DFT (r2SCAN) gives InSrBa₃ in Pmma a volume per atom of 53.2 Å³ per atom.

DFT (r2SCAN) gives Ir₃ScB in Pm3̄m a volume per atom of 14.0 Å³ per atom. In the lab, Ir3ScB (Pm-3m) shows a volume of 12.79 Å³/atom (diffraction).

r2SCAN+rVV10 gives C₁₁H₈BrNO₃ in P1̄ a volume per atom of 10.6 Å³ per atom. Measurements on C11H8BrNO3 (P-1) find a volume of 11.15 Å³/atom (93 K, diffraction).

r2SCAN+rVV10 predicts that Hg₂Mg₂CsAs₃ in P4̄m2 has a volume per atom of 26.7 Å³ per atom.

DFT (r2SCAN) predicts that Zn₃Pd₂Y₂ in C2/m has a volume per atom of 18.7 Å³ per atom.

r2SCAN+U predicts that Ba3Ti4O9 in C2 has a volume per atom of 13.5 Å³ per atom.

DFT (r2SCAN) gives Mg₄Ba₉H in I4/m a volume per atom of 46.1 Å³ per atom.

r2SCAN+U+rVV10 predicts that CsCuNiCl6 in C2 has a volume per atom of 28.2 Å³ per atom.

DFT (r2SCAN) predicts that Y₈S₁₁ in Cmcm has a volume per atom of 22.9 Å³ per atom.

DFT (r2SCAN) predicts that Li₇Ge₂ in Cmmm has a volume per atom of 15.0 Å³ per atom.

r2SCAN+rVV10 predicts that Re₃Cs₅S₇ in Cm has a volume per atom of 30.5 Å³ per atom.

DFT (r2SCAN) predicts that Nb₂C in Pnnm has a volume per atom of 14.0 Å³ per atom.

r2SCAN+rVV10 predicts that La4Sb3Te in I4/mmm has a volume per atom of 34.5 Å³ per atom.

DFT (r2SCAN) gives NiZr₄C₃ in P6₃/mmc a volume per atom of 14.2 Å³ per atom.

DFT (r2SCAN) predicts that PtV₂Ti in P4₂/mmc has a volume per atom of 14.4 Å³ per atom.

DFT (r2SCAN) gives BaZnGa6 in P4/mmm a volume per atom of 20.6 Å³ per atom.